Q: What does LDA give for the (110) face of delta′-dititanium nitride (7.3 Å slab) (remark: doubtful: it includes the strain energy of another functional's geometry)?
A: The E_surf is 3.17 J m⁻².

Q: What does PBEsol+D3(BJ) give for the (010) face of Te2GeO6 (space group P21/c, #14) (10.3 Å slab)?
A: The ionization potential (IP) is 6.60 eV.

Task: estimate the PBE result for the (110) face of Mo6C5 (space group C2/m, #12) (4.4 Å slab).
Answer: density of electronic states g(E) within roughly 0.2 eV on either side of the Fermi level 0.817 states/eV per atom

Task: estimate the HSE06 result for a nanosheet of ordered AlTe0.5Se0.5 (space group R3m, #160) (4 ML) (remark: doubtful: the run may have ended in a false, metastable or unconverged electronic or spin state).
Answer: computed smallest direct gap 2.086 eV

Task: estimate the PBE+D3(BJ) result for a nanosheet of AsPTe3 (space group C2/m, #12) (thickness 1 layer).
Answer: directionally averaged hole effective mass (harmonic mean) 0.247 m_0

Q: What does r2SCAN give for the (110) face of 3C-gallium phosphide (3.8 Å slab) (remark: doubtful: it includes the strain energy of another functional's geometry)?
A: The E_surf is 0.72 J m⁻².
Experiment gives it a surface energy of 1.9 J/m² (zinc-blende, (110) face).

Q: What does PBEsol give for the (001) face of Ti3CuAl2 (space group P2/m, #10) (6.8 Å slab) (remark: doubtful: it includes the strain energy of another functional's geometry)?
A: The E_surf is 2.05 J m⁻².

Task: estimate the PBE result for a nanosheet of Ge4H (Cl-terminated in place of the outermost H).
Answer: electron affinity χ 5.90 eV

Q: What does HSEsol give for Ge substituting for Ga (site 3 of 3) in Ga3Al3As5Sb (space group P3m1) (11.1% Ge) (remark: doubtful)?
A: The M_tot per cell is 0.489 Bohr magnetons and the largest local magnetic moment (spin contribution) is 0.051 Bohr magnetons.

Task: estimate the r2SCAN result for Ta3WMo2 (space group Amm2).
Answer: volume per atom 16.8 Å³/atom

Task: estimate the r2SCAN+SOC result for Hf2Ta3NbC6 (space group Pm, #6).
Answer: density of electronic states g(E) within roughly 0.4 eV on either side of the Fermi level 0.269 states/eV per atom

Q: What does r2SCAN give for a nanosheet of ZnCoBr4?
A: The largest local magnetic moment (spin contribution) is 2.592 Bohr magnetons.

Q: What does PBEsol give for neutral S on the Te site in ordered CdTe0.5S0.5 (space group P-4m2, #115) (32-atom supercell)?
A: The mean outward displacement of first-shell atoms from the defect site is -0.214 Å and the maximum host-atom displacement is 0.215 Å.

Q: What does PBEsol give for a film, in (11-20) orientation, of silver (thickness ~7 Å, In replacing the outermost Ag atoms)?
A: The work function Φ is 4.17 eV.

Q: What does PBE0 give for C substituting for Ge (next to 3 Ge and 1 Si) in SiGe (space group P3m1) (1 in 27)?
A: The computed widest DOS gap near the Fermi level EF is 1.874 eV and the computed highest occupied to lowest unoccupied eigenvalue gap is 1.874 eV.
Experimentally, Si0.5Ge0.5 (alloy, amorphous) has an optical gap of 1.43 eV (film, hydrogenated a-Si,Ge:H, about 50 at.% Ge, magnetron sputtered, Tauc plot).

Task: estimate the WC result for Ga2CO (space group R3m, #160).
Answer: density of electronic states g(E) within roughly 0.2 eV on either side of the Fermi level 0.126 states/eV per atom

Task: estimate the PBE result for the (11-20) face of lanthanum lutetium oxide (space group P3m1, #156) (7.5 Å slab).
Answer: average nearest-neighbour interatomic distance 2.179 Å, film thickness (nucleus to nucleus) 6.018 Å and minimum nearest-neighbour distance 2.107 Å

Task: estimate the revPBE+D3(BJ) result for a sheet of BiSb5Se3Te6 (space group Cm) (1 layer) (remark: doubtful: it includes the strain energy of another functional's geometry).
Answer: heat of formation -0.09 eV/atom

Task: estimate the LDA result for the (010) face of brookite titanium dioxide (9.3 Å slab).
Answer: electron affinity χ 5.78 eV
Experimentally, TiO2 (rutile, P42/mnm) has an electron affinity of 4 eV.

Q: What does RPBE give for a film, in (100) orientation, of ordered Ti0.5Zr0.5 (thickness ≈ 8 Å, indexed as {11-20} in the underlying hexagonal cell)?
A: The density of electronic states g(E) within roughly 0.2 eV on either side of the Fermi level is 1.263 states/eV per atom.

Task: estimate the PBE0@PBE result for the (100) face of ordered Ge0.5Si0.5O2 (space group Cmmm, #65) (12.3 Å slab).
Answer: computed electronic band gap 5.70 eV

Q: What does PBEsol+D3(BJ) give for a nanosheet of Sn2SiGeSe4S4?
A: The ionization potential (IP) is 5.96 eV.

Task: estimate the PBE+D3(BJ) result for a nanosheet of ReSTe (space group R3m, #160) (4 ML).
Answer: density of electronic states g(E) within roughly 0.2 eV on either side of the Fermi level 0.780 states/eV per atom

Task: estimate the PBE+U result for a vanadium-for-Sn substitution in cubic barium stannate (25% V substitution).
Answer: M_tot per cell 1 Bohr magnetons and largest local magnetic moment (spin contribution) 0.995 Bohr magnetons

Task: estimate the PBEsol result for ZB gallium arsenide.
Answer: volume per atom 23.2 Å³/atom
Experimentally, GaAs (F-43m) has a volume of 22.59 Å³/atom (diffraction).

Q: What does r2SCAN give for a neutral missing C atom in YbC6 (space group P63/mmc, #194) (C-rich case, periodic cell with 56 atoms) (remark: doubtful)?
A: The energy of formation is 2.86 eV.

Task: estimate the MACE-MPA-0 (machine-learned potential) result for Hf2N2O (space group C2/m).
Answer: volume per atom 12.0 Å³/atom

Q: What does PET-MAD-S 1.6 (machine-learned potential) give for the (11-20) face of hexagonal-diamond germanium (H-passivated thin film, t = 12.0 Å)?
A: The excess energy per unit surface area vs. the bulk and free H2 molecules is 0.435 J m⁻².

Task: estimate the PBE result for the (010) surface of Au2O3 (space group Fdd2) (9.6 Å film) (remark: doubtful: it includes the strain energy of another functional's geometry).
Answer: E_surf 1.34 J m⁻²

Task: estimate the revPBE+D3(BJ) result for a nanosheet of aluminum nitride.
Answer: electron affinity χ 2.25 eV

Task: estimate the PBEsol result for Te substituting for As in RbSr3AsSe2 (space group P4/mmm) (1 in 4).
Answer: substitution energy -1.54 eV

Task: estimate the HSE06 result for Al substituting for Pb in rock-salt PbTe (space group Fm-3m) (1 in 16).
Answer: computed widest DOS gap near the Fermi level EF 0.238 eV, computed highest occupied to lowest unoccupied eigenvalue gap 0.000 eV, M_tot per cell 1 Bohr magnetons and largest local magnetic moment (spin contribution) 0.129 Bohr magnetons
Experiment gives undoped PbTe (rock salt, Fm-3m) a band gap of 0.19 eV (4 K, earlier experiment).